{"compound": "Hf2ZrTiO8", "space_group": "Cm", "system": "-2% biaxial strain in the (010) plane", "method": "r2SCAN meta-GGA", "harmonic average of the effective mass of holes over crystal directions [m₀]": 2.623, "E(ε) − E(0) [meV atom⁻¹]": 13.07, "average in-plane normal stress (+ tensile, − compressive) [GPa]": -7.890}
{"compound": "MgSnO2", "space_group": "P21/m", "method": "rev-vdW-DF2", "avg. NN distance at the Mg site (4 neighbors) [Å]": 2.007}
{"compound": "rocksalt neodymium monosulfide", "method": "SCAN", "density of states within about 0.2 eV of the Fermi energy [states/eV per atom]": 1.071, "mean Fermi velocity ⟨vF⟩ [10⁵ m/s]": 2.645, "spin polarization around the Fermi energy [%]": 70.43, "largest local magnetic moment (spin contribution) [μB]": 2.921}
{"compound": "cubic RbPbI3", "space_group": "Pm-3m", "method": "DFT (PBE)", "mean atomic volume [Å³ per atom]": 52.1}
{"compound": "orthorhombic InAlN2", "space_group": "Pna21", "lab value": "Al0.5In0.5N (alloy, wurtzite, P63mc): optical gap 2.56 eV (film, sputtered on sapphire, degenerate n-type 10^20-10^21 cm-3, Burstein-Moss shifted)", "method": "HSE06@PBE", "theoretical min. direct gap [eV]": 2.591}
{"compound": "ZrO2", "space_group": "P42/nmc", "lab value": "band gap 5.8 eV (tetragonal)", "method": "r2SCAN meta-GGA", "theoretical band gap [eV]": 4.60}
{"compound": "orthorhombic Ti2GaAl", "space_group": "Cmmm", "system": "-0.75% (100) biaxial strain", "method": "PET-OMat-S (machine-learned potential)", "mean atomic volume [Å³ per atom]": 15.8}
{"compound": "Sc3SnC", "space_group": "Pm-3m", "method": "DFT (PBE)", "density of states within about 0.2 eV of the Fermi energy [states/eV per atom]": 0.487}
{"compound": "rhombohedral PbTiO3 (PTO)", "space_group": "R3m", "method": "WC", "harmonic average of the effective mass of holes over crystal directions [m₀]": 0.563}
{"compound": "trigonal Ba2SrHf3O9", "space_group": "P-3m1", "method": "HSE06 hybrid DFT", "theoretical band gap [eV]": 5.10}
{"compound": "MgZnAl4O8", "space_group": "Cm", "system": "+0.75% biaxial strain in the (001) plane", "method": "DFT (PBE)", "E(ε) − E(0) [meV atom⁻¹]": 0.834, "average in-plane normal stress (+ tensile, − compressive) [GPa]": 1.928}
{"compound": "cubic YbTe (ytterbium telluride)", "space_group": "Fm-3m", "lab value": "volume 32.31 Å³/atom (diffraction)", "method": "PBE+SOC", "mean atomic volume [Å³ per atom]": 30.7}